DFT results

cubic LaBaNaTeO6 (F-43m) | r²SCAN+D4 | formation energy: -2.54 eV/atom
10H-zinc(II) sulfide (P6_3mc) | PET-MAD-S 1.6 (machine-learned potential) | formation energy: -1.02 eV/atom; vs lab value: ZnS (sphalerite, F-43m): formation enthalpy -202.9 kJ/mol (298 K)
BaSrTi2O6 (I4mm) | MACE-MPA-0 (machine-learned potential) | formation energy: -3.26 eV/atom
trigonal calcium digermanide (P-3m1) | MACE-MPA-0 (machine-learned potential) | formation energy: -0.46 eV/atom
TaNbCN (P4/mmm) | DFT-r2SCAN | formation energy: -0.89 eV/atom
monoclinic InScTe2Se (P2/m) | DFT-PBEsol | formation energy: -0.70 eV/atom
ScAs (P63/mmc), started as NiAs type | DFT-PBE (remark: doubtful: it includes the strain energy of another functional's geometry) | formation energy: -1.29 eV/atom; vs lab value: ScAs (NaCl structure, Fm-3m): formation enthalpy -65.2 kcal/mol
hexagonal IrPdGe (P6_3/mmc) | PET-MAD-S 1.6 (machine-learned potential) | formation energy: -0.07 eV/atom
orthorhombic Al3B3N5Sb (Amm2) | DFT (LDA) (remark: doubtful: it includes the strain energy of another functional's geometry) | formation energy: -0.53 eV/atom
orthorhombic Nb2SC (Imm2) | SevenNet-0 (machine-learned potential) | formation energy: -0.58 eV/atom
rhombohedral Sn2Cu3Ni3 (R-3m) | SevenNet-l3i5 (machine-learned potential) | formation energy: -0.08 eV/atom
rhombohedral potassium metaniobate, started as R3c | MACE-MPA-0 (machine-learned potential) | formation energy: -2.60 eV/atom; vs lab value: KNbO3 (orthorhombic perovskite, Amm2): formation enthalpy -1336 kJ/mol (powder, 298 K, oxide melt solution calorimetry with thermochemical cycle)
RbSbP2 (Fd-3m) | SevenNet-l3i5 (machine-learned potential) | formation energy: 0.52 eV/atom
Hg2Zn2TeSe3 (Fmm2) | PET-OMat-S (machine-learned potential) | formation energy: -0.40 eV/atom
tetragonal TiHfBaSrO6 (P4/mmm) | DFT (LDA) (remark: doubtful: it includes the strain energy of another functional's geometry) | formation energy: -3.58 eV/atom
SrAl2ZrO6 (Imm2) | DFT-PBE (remark: doubtful: it includes the strain energy of another functional's geometry) | formation energy: -3.02 eV/atom
monoclinic GeTi2O6 (C2) | DFT-PBEsol | formation energy: -2.53 eV/atom
monoclinic GaLiSiO4 (C2/m) | AM05 (remark: doubtful: it includes the strain energy of another functional's geometry) | formation energy: -2.23 eV/atom
tin(II) selenide, 2D sheet | DFT (LDA) | formation energy: -0.31 eV/atom
monoclinic Ni2PdPtSi4 (Pm) | DFT-PBE | formation energy: -0.55 eV/atom
trigonal HfTeSe (P3m1) | PBE+D3(BJ) | formation energy: -1.07 eV/atom
Mo4S2Se3Te3 (P3m1) | r²SCAN+rVV10+SOC (remark: doubtful: it includes the strain energy of another functional's geometry) | formation energy: -0.61 eV/atom
trigonal ZnHgTe2 (P3m1), P3m1 order with 33% unlike pairs | PBE+D3 (remark: doubtful: it includes the strain energy of another functional's geometry) | formation energy: -0.22 eV/atom
Ca2H3AsO6 (P-62m) | DFT-r2SCAN | formation energy: -1.76 eV/atom